DFT results

crystal  space group  case  measured  functional  remark  result
InGaS2  No. 186  -  -  PBE+D3(BJ)  doubtful  mean high-frequency relative permittivity 6.832
Ga2SeS  No. 186  ε_biax = +1.5% in the (0001) plane  unstrained Ga2SeS (alloy, P63/mmc): electronic permittivity = 6.21 (single-oscillator fit of optical refractive index)  PBE+D3(BJ)  doubtful  mean high-frequency relative permittivity 7.276; isotropically averaged refractive index n(λ → ∞) 2.697
cubic Na3PS4  -  +4.5% [111] uniaxial strain  -  DFT-PBE  -  mean high-frequency relative permittivity 4.274; isotropically averaged refractive index n(λ → ∞) 2.067; Δn (ne − no) -0.017
InScNP  No. 156  ε_biax = +1.5% in the (0001) plane  -  DFT-PBE  doubtful  mean high-frequency relative permittivity 8.961
perovskite KTaO3  -  -  electronic permittivity = 4.3 (single crystal, infrared reflectivity), refractive index = 2.24 (cubic perovskite, at 633 nm, 298 K)  DFT-PBEsol  -  mean high-frequency relative permittivity 5.459; isotropically averaged refractive index n(λ → ∞) 2.336; Δn (ne − no) 0.000
InAl2N3  No. 156  -  -  DFT-PBE  doubtful  mean high-frequency relative permittivity 5.676
K2TaBiO6  No. 225  -  -  r2SCAN+D3(BJ)-ATM  doubtful  mean high-frequency relative permittivity 5.080; isotropically averaged refractive index n(λ → ∞) 2.254
cubic perovskite YAlO3  No. 221  -  YAlO3 (orthorhombic distorted perovskite (Pbnm), Pnma): electronic permittivity = 3.625 (single crystal, along b, 300 K, spectroscopic ellipsometry)  AM05  -  mean high-frequency relative permittivity 4.672
GaAl2N3  No. 36  -  -  DFT (r2SCAN)  -  mean high-frequency relative permittivity 4.567
InGa5P5As  No. 156  +1% [0001] uniaxial strain  -  DFT-PBE  doubtful  mean high-frequency relative permittivity 11.61
TlBr  No. 216  using the TlCl cell parameters  unstrained TlBr (CsCl type, Pm-3m): refractive index = 2.384 (at 650 nm); unstrained TlBr (Pm-3m): electronic permittivity = 5.4 (from n squared)  DFT-PBE  -  mean high-frequency relative permittivity 3.418; isotropically averaged refractive index n(λ → ∞) 1.849; Δn (ne − no) 0.000
cubic CdS  No. 216  ε_biax = +0.75% in the (111) plane  unstrained CdS (hawleyite, F-43m): refractive index = 2.5 (at 589 nm); unstrained CdS (zincblende, F-43m): electronic permittivity = 5.27  DFT-PBEsol  doubtful  mean high-frequency relative permittivity 6.505; isotropically averaged refractive index n(λ → ∞) 2.550
Zn4SSe3  No. 187  -  -  PBEsol+U  doubtful  mean high-frequency relative permittivity 7.037; isotropically averaged refractive index n(λ → ∞) 2.653
α-cristobalite SiO2  -  under biaxial strain of +1.5% in the (001) plane, other dimensions fixed  unstrained SiO2 (P41212): electronic permittivity = 2.2 (along c); unstrained SiO2 (low-cristobalite, P41212): refractive index = 1.487 (at 589 nm, 298 K, synthetic, mean index, white light, immersion); unstrained SiO2 (α-cristobalite, P41212): size of the birefringence = 0.003 (at 589 nm, approximate value)  DFT (LDA)  -  mean high-frequency relative permittivity 2.233; isotropically averaged refractive index n(λ → ∞) 1.494; Δn (ne − no) -0.008
half-Heusler TiNiSi  -  -0.8% [111] uniaxial strain  -  DFT-PBE  doubtful  mean high-frequency relative permittivity 21.61; isotropically averaged refractive index n(λ → ∞) 4.649
Ga6PN5  No. 157  under biaxial strain of +1.5% in the (0001) plane, other dimensions fixed  -  DFT-PBEsol  doubtful  mean high-frequency relative permittivity 7.285
HfSnO4  No. 51  -  -  DFT (r2SCAN)  -  mean high-frequency relative permittivity 2.830; isotropically averaged refractive index n(λ → ∞) 1.682
Li3Bi  P63/mmc  +0.8% uniaxial strain along [11-20]  -  DFT-PBEsol  doubtful  mean high-frequency relative permittivity 10.06
AlAs  No. 216  using the AlP cell parameters  unstrained AlAs (F-43m): refractive index = 2.97 (at 900 nm); unstrained AlAs (sphalerite, F-43m): electronic permittivity = 8.16 (extrapolated to high frequency)  DFT (LDA)  -  mean high-frequency relative permittivity 9.106; isotropically averaged refractive index n(λ → ∞) 3.018; Δn (ne − no) 0.000
rock-salt PbTe  -  ε_biax = -1% in the (110) plane  PbTe (Fm-3m): electronic permittivity = 34.3 (8e+18 carriers per cm³, 300 K, p-type, infrared reflectivity); unstrained PbTe (Fm-3m): refractive index = 5.67 (n_infinity, electronic long-wavelength limit)  DFT (LDA)  doubtful  mean high-frequency relative permittivity 29.11; isotropically averaged refractive index n(λ → ∞) 5.396
BP  No. 216  using the BAs cell parameters  unstrained BP (F-43m): refractive index = 3.25 (at 589 nm); unstrained BP (zincblende, F-43m): electronic permittivity = 8.6  DFT (r2SCAN)  -  mean high-frequency relative permittivity 8.952; isotropically averaged refractive index n(λ → ∞) 2.992; Δn (ne − no) 0.000
rutile TiO2  No. 136  under biaxial strain of +1% in the (001) plane, other dimensions fixed  unstrained TiO2 (P42/mnm): electronic permittivity = 6.34 (average over crystal directions); unstrained TiO2 (rutile, P42/mnm): refractive index = 2.9 (larger of the two principal indices), size of the birefringence = 0.287 (mean value)  DFT-PBEsol  -  mean high-frequency relative permittivity 7.863; isotropically averaged refractive index n(λ → ∞) 2.804; Δn (ne − no) 0.287
ScAlN2  No. 156  +2.4% [11-20] uniaxial strain  -  DFT (LDA)  -  mean high-frequency relative permittivity 5.965
wurtzite ZnSe  P63mc  -  ZnSe (F-43m): electronic permittivity = 5.9  DFT-PBE  doubtful  mean high-frequency relative permittivity 7.184